DFT results

Ba₂LiAuO₄ (#123) | CAM-B3LYP | atomic volume: 16.1 Å³/atom
ordered Sn₀.₅Ge₀.₅Se₂ (#5) | DFT-PBEsol (remark: doubtful) | mean electronic dielectric constant ε∞: 8.252 | isotropically averaged refractive index n(λ → ∞): 2.873
GaAl₂N₃ (#164), at 4 GPa | DSH | calculated min. direct gap: 6.323 eV; vs expt.: GaAl2N3 (alloy, P63mc): band gap = 4.87 eV (film, optical transmittance and reflectance)
In₂Ga₂Al₃As₇ (#160) | DFT (r2SCAN) | directionally averaged hole effective mass (harmonic mean): 0.179 m₀
La₂CoNiO₆ (#148) | AM05 | DOS within ~0.2 eV of EF: 0.649 states/eV per atom | spin polarization around the Fermi energy: -57.52 % | maximum site-projected spin moment: 0.966 μB
Ba₂CuO₂F₂ (#139) | optB86b-vdW+U | atomic volume: 15.8 Å³/atom
Ga3BN4 (Cm) | DFT (r2SCAN) (remark: doubtful: the cell and its end members may not have kept one structure) | formation energy referenced to the P63mc phases of GaN and BN: 252.7 meV/atom
TiCo₂Al₂ (#139), at 6 GPa | EAM (force field) | lowest Γ-point phonon frequency excluding acoustic modes (imaginary reported as negative): 120.8 1/cm
Hf₄PdZn (#65) | GAM (remark: without LO-TO splitting) | highest-frequency Γ mode without LO–TO splitting: 180 1/cm
PdTa₂S₄Se₂ (#12) | rev-vdW-DF2 | E_form: -0.95 eV per atom
PbMg₂S₂Se (#36) | PET-MAD-S 1.6 (machine-learned potential) | atomic volume: 27.0 Å³/atom
Cd₂GeSiAs₄ (#82) | DFT (r2SCAN) | E_form: -0.18 eV per atom
Sr2MnI6 (P-31m) | r2SCAN+rVV10 | magnetization M: 0.56 Bohr magnetons per atom
PbBe7S5Se3 (P3m1) | hybrid DFT (HSE06) | calculated band-gap energy: 0.29 eV
NaLi₂Zr₃Rh₃Sn₃ (#44), at 9 GPa | hybrid DFT (HSE06) | atomic volume: 16.0 Å³/atom
VFe3 (Pm-3m), +1% uniaxial strain along [111] | DFT (r2SCAN) (remark: doubtful) | atomic volume: 11.9 Å³/atom
LiO (#12) | DFT-PBEsol | lowest Γ-point phonon frequency excluding acoustic modes (imaginary reported as negative): 215.0 1/cm | mean electronic dielectric constant ε∞: 2.899 | isotropically averaged refractive index n(λ → ∞): 1.703
1T-NbTe2 (P-3m1), +2.25% uniaxial strain along [11-20] | vdW-DF2 (remark: without LO-TO splitting) | highest-frequency Γ mode without LO–TO splitting: 218 1/cm; vs expt.: unstrained NbTe2 (monoclinic distorted 1T, C2/m): highest zone-centre phonon = 254.1 cm⁻¹ (Raman spectroscopy)
NiGa₂Se₄ (#82) | PBEsol+SOC | magnetization M: 0.20 Bohr magnetons per atom
LiTiRhPb (#216), at 10 GPa | DFT-PBEsol | atomic volume: 14.7 Å³/atom
ZnSiN₂ (#160) | rev-vdW-DF2 | Debye temperature ΘD from the average sound velocity: 662.5 K
NiPtAl₂ (#123), same cell size and shape as RuPtAl₂ | DFT (r2SCAN) | calculated band-gap energy: 0.00 eV
SnTiSe₂Te₂ (#156) | HSE06+D3(BJ) | incompressibility: 40 GPa
Ga6As5Sb (P3m1) | DFT (r2SCAN) | lowest Γ-point phonon frequency excluding acoustic modes (imaginary reported as negative): 35.81 1/cm | Tr(κL)/3 at 300 K: 24.06 W/(m·K) | phonon thermal conductivity κph in the plane normal to c at 300 K: 28.08 W/(m·K) | average lattice thermal conductivity of the isotopically pure crystal at 300 K: 24.58 W/(m·K)